Simulation summary

LuAgS2 (I41md), external pressure of 6 GPa / DFT-PBEsol / orientationally averaged effective hole mass (harmonic average) 0.422 mₑ
C6H4BrNO3 (P21/c), external pressure of 3 GPa / rVV10 / atomic volume 10.2 A^3/atom; vs measured: C6H4BrNO3 (P21/c) at ambient pressure: volume 12.58 Å³/atom (293 K, diffraction)
Rb2Na2Cu2SbP (Pm) / DFT (LDA) / calculated band gap 0.19 eV
HfZr2VS8 (C222) / DFT-PBEsol / ρ_calc 4.329 g/cm3 / average nearest-neighbor distance 2.425 Å / lattice constant a 6.993 Å / unit cell dimension b 10.48 Å / c-axis length 6.998 Å / mean distance between the vanadium site and the 6 closest atoms 2.390 Å
VPO5 (P4/nmm), initially P4/n / LAK / calculated band gap 1.69 eV
alpha-Sr2CrO4, 120° spin-spiral state / DFT-r2SCAN / DOS within ~0.4 eV of E_F 0.447 states/eV per atom / maximum local spin moment 1.615 Bohr magnetons / relative energy (ferromagnetic start = 0) 70.95 meV per Cr atom
HgAg4 (Immm) / optPBE-vdW / formation energy per atom 0.05 eV atom⁻¹
MnFe2Al (P4/mmm), in the MnFe2Ga lattice / DFT-PBEsol / average nearest-neighbor distance 2.507 Å / mean distance between the aluminum site and the 12 closest atoms 2.538 Å
MnIr2In4 (R-3m) / HSE12s (remark: not the ground state) / atomic volume 19.0 A^3/atom
Al6MoO12 (R-3) / DFT-r2SCAN / atomic volume 9.0 A^3/atom
Ta2O5 (I4/mmm) / TPSS / atomic volume 19.2 A^3/atom; vs measured: Ta2O5 (Pmmm): volume 12.73 Å³/atom (diffraction)
InMoIr2 (P4/mmm) / LAK (remark: doubtful: it includes the strain energy of another functional's geometry) / formation energy per atom -0.25 eV atom⁻¹